DFT (LDA) predicts that ilmenite-type GeMnO3 (remark: not the ground state) has a largest atomic spin magnetic moment of 4.474 μ_B. As measured, it has an ordered moment of 4.6 μB (for Mn, at 4.2 K, by neutron diffraction, on a powder).
DFT (PBE) predicts that Pd20V3B6 [Fm-3m, No. 225] has a largest atomic spin magnetic moment of 1.940 μ_B.
DFT (PBE) predicts that NiSrBaO3 [Imm2, No. 44] (at 3 gigapascals) has a largest atomic spin magnetic moment of 0.081 μ_B.
DFT (PBE) predicts that CuMnPb2O4 [P4/mmm, No. 123] has a largest atomic spin magnetic moment of 3.405 μ_B.
DFT (r2SCAN) gives KV3Ge2O9 [P63/mmc] a largest atomic spin magnetic moment of 1.850 μ_B.
DFT (r2SCAN) gives Sr3V2IrO9 [C2/c] a largest atomic spin magnetic moment of 0.790 μ_B.
PBE+U gives CrYF7 [P2_1, No. 4] a largest atomic spin magnetic moment of 2.020 μ_B.
WC gives GaPt6Ni [P4/mmm, No. 123] (remark: doubtful) a largest atomic spin magnetic moment of 0.460 μ_B.